First-principles data

BeZnS2 (beryllium zinc sulfide) (space group P-4m2, No. 115) | DFT (PBEsol) (remark: without LO-TO splitting) | highest Γ-point phonon frequency: 566 cm-1
ilmenite-type MgGeO3 (space group R-3), +3% biaxial strain in the (10-10) plane, other dimensions held | MACE-MPA-0+D3(BJ) (machine-learned potential) (remark: without LO-TO splitting) | highest Γ-point phonon frequency: 639 cm-1 [measured: unstrained MgGeO3 (R-3): highest zone-centre phonon 722 cm⁻¹ (powder, Raman and infrared spectroscopy)]
Cd4SnSe5 (space group I4/mmm), -2% uniaxial strain along [110] | DFT (r2SCAN) (remark: without LO-TO splitting) | highest Γ-point phonon frequency: 162 cm-1
Mg-Y-Ir-Ga compound MgYIr2Ga2 (space group P-3m1, No. 164), -2% biaxial strain in the (0001) plane | MACE-MPA-0 (machine-learned potential) (remark: without LO-TO splitting) | highest Γ-point phonon frequency: 283 cm-1